TiZr8 (P6/mmm) by hybrid DFT (HSE06) -> theoretical band gap 0.0 eV
Zr2MnRh (110) (P4/mmm), 9.0 Å film by hybrid DFT (HSE06) -> theoretical band gap 0.0 eV
ZnSnBi2 (110) (I-42d), 9.1 Å film by hybrid DFT (HSE06) -> theoretical band gap 0.3 eV
IrN2 (P21/c) by r2SCAN-L -> theoretical band gap 0.3 eV
magnesium sulfide (10-10) (P63mc), 3.5 Å film by HSE06@PBE -> theoretical band gap 2.1 eV
Mg2Cd2HgTe5 (Imm2) by WC -> theoretical band gap 0.9 eV
theta-CuGa2 by r2SCAN+D3(BJ) -> theoretical band gap 0.0 eV
Na3FeSiCO7 (P21/m) by hybrid DFT (HSE06) (remark: not the ground state) -> theoretical band gap 3.7 eV
YSc2GaO (Cmcm) by hybrid DFT (HSE06) -> theoretical band gap 0.0 eV
PdNi4, (110) film, about 9 Å thick ({100} on the underlying cubic axes), with Pt for the outermost Pd by DFT (LDA) -> theoretical band gap 0.0 eV
ZrPdIn2, film with its surfaces parallel to the (001) planes, about 10 Å thick (on the ordered crystal's own axes), with Ga for the outermost In by DFT (PBEsol) -> theoretical band gap 0.0 eV
IrRhCo2 (100) (I-4m2), 3.6 Å film by hybrid DFT (HSE06) -> theoretical band gap 0.0 eV
Hg3Zn2Te5 (C2), (100) surface, 10.0 Å film by r2SCAN+D3(BJ) -> theoretical band gap 1.6 eV
TaNb9 (P4/mmm), (101) surface, 6.4 Å film by AM05 -> theoretical band gap 0.0 eV
germanium phosphide (P-3m1), 2D sheet, 1 layer by HSE06+D3(BJ) -> theoretical band gap 2.0 eV; vs lab value: bulk GeP (C2/m): band gap 0.9 eV
La3Ti2N6, (101) film, about 8 Å thick (on the ordered crystal's own axes) by hybrid DFT (HSE06) -> theoretical band gap 0.0 eV
Ta5Ru (110) (P4/mmm), 9.1 Å film by HSEsol+SOC -> theoretical band gap 0.0 eV
Au2Ag3Zn6 (100) (C2/m), 18.7 Å film by hybrid DFT (HSE06) -> theoretical band gap 0.0 eV
RuRh3, (100) film, about 8 Å thick, with Co for the outermost Ru by AM05 -> theoretical band gap 0.0 eV
InAuZrTe3, film with its surfaces parallel to the (010) planes, about 8 Å thick (on the ordered crystal's own axes), with Hg for the outermost In by hybrid DFT (HSE06) -> theoretical band gap 0.0 eV
La4YCu5 (110) (P4/mmm), 7.5 Å film by r2SCAN+SOC -> theoretical band gap 0.0 eV
ilmenite-type zinc metastannate by DFT (PBEsol) -> theoretical band gap 1.4 eV; vs lab value: optical gap 3.7 eV (at an unstated temperature, by optical absorption)
Ba4Sn2SiGe9 (Cm) by HSE12s -> theoretical band gap 0.0 eV
SrYZn2Ga2 (P-3m1) by hybrid DFT (HSE06) -> theoretical band gap 0.0 eV